{"compound": "Y2CuO4(111) surface", "space_group": "No. 64", "system": "outermost layer O, subsurface 2 Cu, from the bulk band edges", "method": "HSE06 hybrid DFT", "EA [eV]": 3.38}
{"compound": "AgAsSe2(11-20) surface", "space_group": "No. 166", "system": "outermost layer AgAsSe2, subsurface AgAsSe2, from the bulk band edges", "method": "r2SCAN meta-GGA", "EA [eV]": 4.60}
{"compound": "ZnCr2O4", "space_group": "Fd-3m", "system": "(311) surface, ending in half a plane of Cr over 3 O, from the bulk band edges", "method": "r²SCAN+U", "EA [eV]": 2.79}
{"compound": "BaLaBi2S6", "space_group": "P21/c", "system": "(001) surface, ending in Bi (out of BiS) over S, S (out of BiS), Ba, S, LaS, S, Bi, S, S, Bi, S, LaS, S, Ba and BiS, from the bulk band edges", "method": "HSE06 hybrid DFT", "EA [eV]": 2.76}
{"compound": "ordered AgAlSe0.5S1.5(20-1) surface", "space_group": "No. 5", "system": "outermost layer Ag, subsurface S, from the bulk band edges", "method": "HSE06 hybrid DFT", "EA [eV]": 3.53}
{"compound": "Sr2YCu2GaO7", "space_group": "Ima2", "system": "(310) surface, ending in Cu over Ga, from the bulk band edges", "method": "r2SCAN meta-GGA", "EA [eV]": 3.88}
{"compound": "AgCuGa2Se4(101) surface", "space_group": "No. 82", "system": "outermost layer Se, subsurface Ga, from the bulk band edges", "method": "HSE06 hybrid DFT", "EA [eV]": 4.57}
{"compound": "halite (sodium chloride)", "system": "(110) face, outermost layer a half layer of NaCl, subsurface NaCl, from the bulk band edges", "method": "r2SCAN meta-GGA", "EA [eV]": 1.04, "experiment": "NaCl (Fm-3m): electron affinity = 0.5 eV"}
{"compound": "Ba5B4O10F2(10-1) surface", "space_group": "No. 15", "system": "outermost layer Ba, subsurface O, from the bulk band edges", "method": "r2SCAN meta-GGA", "EA [eV]": -0.44}
{"compound": "MgZnS2", "space_group": "Pna21", "system": "(110) surface, ending in ZnS over ZnS, from the bulk band edges", "method": "r2SCAN meta-GGA", "EA [eV]": 3.33}
{"compound": "Nd3Si2S8Br", "space_group": "C2/c", "system": "(20-1) surface, ending in S over S, S and S, from the bulk band edges", "method": "HSE06 hybrid DFT", "remark": "4f levels left out", "EA [eV]": 3.52}
{"compound": "BaMnO(BO3)", "space_group": "No. 62", "system": "(001) face, outermost layer O, subsurface B, 2 O, Ba and O, from the bulk band edges", "method": "r²SCAN+U", "EA [eV]": 2.85}
{"compound": "La2MgZnSe5", "space_group": "Cmc21", "system": "(010) surface, ending in Se over Mg, from the bulk band edges", "method": "r2SCAN meta-GGA", "EA [eV]": 4.18}
{"compound": "HfVF6(100) surface", "space_group": "No. 225", "system": "outermost layer a half layer of F, subsurface HfVF4, 2 F and HfVF4, from the bulk band edges", "method": "r²SCAN+U", "EA [eV]": 2.23}
{"compound": "BaLa2CoS5(001) surface", "space_group": "No. 140", "system": "outermost layer a half layer of S, subsurface BaCo, from the bulk band edges", "method": "r2SCAN meta-GGA", "EA [eV]": 4.83}
{"compound": "TiTaO4(310) surface", "space_group": "No. 109", "system": "outermost layer 2 O, subsurface TiTa, from the bulk band edges", "method": "r²SCAN+U", "EA [eV]": 4.10}
{"compound": "ordered Hf0.5Zr0.5O2(1-11) surface", "space_group": "No. 2", "system": "outermost layer O, subsurface O and O, from the bulk band edges", "method": "HSE06 hybrid DFT", "EA [eV]": 2.48}
{"compound": "LaMnN2(101) surface", "space_group": "No. 59", "system": "outermost layer La, subsurface MnN, from the bulk band edges", "method": "r2SCAN meta-GGA", "remark": "The ionisation energy lies outside the usual range, so it may be wrong", "EA [eV]": 1.31}
{"compound": "Cu(NH3)2Br(110) surface", "space_group": "No. 15", "system": "outermost layer 2 H, subsurface Br, from the bulk band edges", "method": "HSE06 hybrid DFT", "EA [eV]": 1.87}
{"compound": "Y2ScN3(10-11) surface", "space_group": "No. 164", "system": "outermost layer a half layer of Sc, subsurface N, from the bulk band edges", "method": "HSE06 hybrid DFT", "EA [eV]": 2.13}
{"compound": "AgAlTeSe(101) surface", "space_group": "No. 24", "system": "outermost layer Ag, subsurface Se, from the bulk band edges", "method": "r²SCAN+rVV10", "EA [eV]": 4.06}
{"compound": "SnIr2S5(001) surface", "space_group": "No. 10", "system": "outermost layer S, subsurface Sn, from the bulk band edges", "method": "HSE06 hybrid DFT", "EA [eV]": 4.93}
{"compound": "BaCaCrF7(111) surface", "space_group": "No. 13", "system": "outermost layer F (out of 3 F), subsurface 4 F, 2 F (out of 3 F) and CrF, from the bulk band edges", "method": "HSE06 hybrid DFT", "EA [eV]": 2.64}
{"compound": "hexagonal strontium nickelate(11-20) surface", "space_group": "No. 194", "system": "outermost layer O, subsurface SrNiO, from the bulk band edges", "method": "HSE06 hybrid DFT", "EA [eV]": 4.39}
{"compound": "YbTaO4", "space_group": "P2/c", "system": "(001) surface, ending in half a plane of O over O, YbTa, O and 2 O, from the bulk band edges", "method": "r2SCAN meta-GGA", "EA [eV]": 6.90}
{"compound": "strontium orthogermanate (Sr2GeO4)", "space_group": "No. 14", "system": "(011) face, outermost layer O, subsurface O, O and Ge, from the bulk band edges", "method": "HSE06 hybrid DFT", "EA [eV]": 1.82}
{"compound": "CsTiBr3(010) surface", "space_group": "No. 12", "system": "outermost layer a half layer of Br, subsurface CsTiBr, from the bulk band edges", "method": "r²SCAN+U+rVV10", "EA [eV]": 2.93}
{"compound": "Ba4P2O(112) surface", "space_group": "No. 139", "system": "outermost layer a half layer of O, subsurface P, from the bulk band edges", "method": "r²SCAN+rVV10", "EA [eV]": 2.24}
{"compound": "MoTe2", "space_group": "P-6m2", "system": "(0001) surface, ending in Te over Mo, from the bulk band edges", "method": "HSE06 hybrid DFT", "EA [eV]": 3.74, "experiment": "MoTe2 (P63/mmc): electron affinity = 4.14 eV (film, 5.6 nm, UPS valence edge combined with the Tauc gap)"}
{"compound": "Ag2NiGaF7(110) surface", "space_group": "No. 74", "system": "outermost layer a half layer of F, subsurface F and F, from the bulk band edges", "method": "r²SCAN+U", "EA [eV]": 4.89}
{"compound": "Sr2Fe2OSe2F2(103) surface", "space_group": "No. 139", "system": "outermost layer Se, subsurface F, from the bulk band edges", "method": "r2SCAN meta-GGA", "EA [eV]": 3.21}
{"compound": "Sr3Ga2O6(101) surface", "space_group": "No. 139", "system": "outermost layer GaO, subsurface O, from the bulk band edges", "method": "HSE06 hybrid DFT", "EA [eV]": 2.62}